DFT results

rock-salt lutetium monosulfide by GGA-PBE (remark: doubtful: it includes the strain energy of another functional's geometry) => formation energy -1.89 eV per atom [lab value: formation enthalpy = -416.6 kJ/mol, or -2.159 eV/atom (powder, 298 K, Knudsen effusion mass spectrometry with Gibbs-Duhem integration)]
potassium iodide (KI) (#71), Se$_{I}$, -2.25% biaxial strain in the (110) plane, 1/16 doping by GGA-PBEsol (remark: doubtful) => largest single-site spin moment (m$_{max}$) 0.344 μB